DFT results

r²SCAN predicts that W4TiC5 (space group Amm2, orthorhombic) has a mean atomic volume of 10 Å3/atom.
RPBE gives WZrGe4 (space group P6422, hexagonal) (slab: large) (remark: −0.64 eV on another face) a H adsorption energy (RPBE) of -0.28 eV.
r²SCAN predicts that Ac3SiN4F (space group I4/mcm, tetragonal) has a magnetic moment of 0.0 μ_B/atom.
revTPSS predicts that BaPdPtGe2 (space group I-4m2) has an enthalpy of formation of -0.7 eV atom⁻¹.
revTPSS predicts that AuTa3 (space group P4/nmm, tetragonal) has a mean atomic volume of 17 Å3/atom. Experimentally, AuTa3 (Pm-3n) has a volume of 17.78 Å³/atom (diffraction).
r²SCAN predicts that Be2VC2 (space group P-3m1, trigonal) has an energetic preference for ferromagnetism over the lowest-lying alternative ordering of -6 meV per magnetic atom.
r²SCAN predicts that Os4W5C4 (space group P63/mmc, hexagonal) (NSP calculation) has an enthalpy of formation of -0.1 eV atom⁻¹.
r²SCAN+rVV10 predicts that Sr2LiAsSe (space group P63/mmc, hexagonal) has a shear modulus G of 34 GPa and a Young's modulus E of 82 GPa.
r²SCAN gives Be13Zn3O16 (space group I-43m, cubic) a mass density of 3.82 g/cm3, an energy above the convex hull of competing phases of 96 meV per atom and an atomisation energy per atom of 5.71 eV atom⁻¹.
HSE06 gives LiNbO3-type SnMgO3 a calculated minimum direct energy gap of 4.26 eV and a calculated electronic band gap Eg with SOC included of 4.14 eV. Experimentally, SnMgO3 (phase not stated) has an optical gap of 3.38 eV (film, direct allowed, spray-deposited from 1:1 Mg:Sn solution, annealed at 500 C, Tauc plot).
r²SCAN predicts that PbLu15Ti16O56 (space group Cm) has a mass density of 7.33 g/cm3, an energy above the convex hull of competing phases of 23 meV per atom and an atomisation energy per atom of 6.94 eV atom⁻¹.
r²SCAN+rVV10, without spin-orbit coupling, at 300 K gives Ga2S3 (space group Cmc21) an electron density-of-states effective mass of 0.29 m_0 and a hole density-of-states effective mass of 2.51 m_0.
r²SCAN predicts that LaAlBr6 (space group Pnna) has an enthalpy of formation of -1.8 eV atom⁻¹.
HSE06 with spin-orbit coupling where it matters, at 300 K predicts that MgSrSbCl (space group P4/nmm, tetragonal) has a valence-band DOS effective mass md* from HSE06 of 1.12 m_0.
r²SCAN gives the Zn2P2Se6 (01-18) surface (space group R-3, rhombohedral) a surface energy of 0.1 J/m2.
r²SCAN+rVV10 gives HgNa2F4 (space group Fd-3m, cubic) a conduction-band effective mass of 0.68 m_0.
r²SCAN gives Ga3BO6 (space group Pnma, orthorhombic) a bulk elastic modulus of 213 GPa.
r²SCAN predicts that the (10-11) surface of BiSc3(BO3)4 (space group R32) has a surface energy of 0.8 J/m2.
r²SCAN predicts that IrCs20As3S16F8 (space group C2, monoclinic) has a mass density of 3.61 g/cm3, an energy above the convex hull of competing phases of 72 meV per atom and an atomisation energy per atom of 3.33 eV atom⁻¹.
HSE06+D3 gives BiMgCaCsTe (space group Pnma, orthorhombic) an enthalpy of formation of -1.0 eV atom⁻¹.
r²SCAN gives FeMg11GdSi11O36 (space group Pm, monoclinic) a mean atomic volume of 8 Å3/atom.
r²SCAN+rVV10 predicts that Nb5Sn6S16 (space group Cm, monoclinic) has an area-averaged γ of the equilibrium crystal shape (ECS) of 0.51 J/m2, an area fraction of the dominant facet family in the Wulff shape of 46 %, a Wulff shape flatness of 2.34, an elongation ratio of the Wulff shape of 1.09, a Wulff shape sphericity Ψ of 0.81 and a formation energy at a particle size of 5 nm of -0.818 eV atom⁻¹.
r²SCAN+rVV10 predicts that the ordered NaSn0.5Ge0.5P (012) surface (space group Pmn21, orthorhombic) (remark: may be polar) has a surface energy of 0.7 J/m2.
r²SCAN+rVV10 predicts that Zr2Te (space group P4/nmm) has a magnetic moment of 0.0 μ_B/atom.